Au (gold) (No. 166)
functional: PET-OMAD-S (machine-learned potential)
cell volume per atom: 16.9 Å^3/atom
experimental value: Au (Fm-3m): volume 16.96 Å³/atom (diffraction)

Hg$_3$SeTe$_2$ (No. 186)
functional: SOGGA
cell volume per atom: 32.3 Å^3/atom

Ti3Zn2Ga (P4/mmm)
functional: PBEsol
cell volume per atom: 14.9 Å^3/atom

NbVF$_6$ (No. 139), +0.5% uniaxial strain along [110]
functional: r2SCAN
cell volume per atom: 16.3 Å^3/atom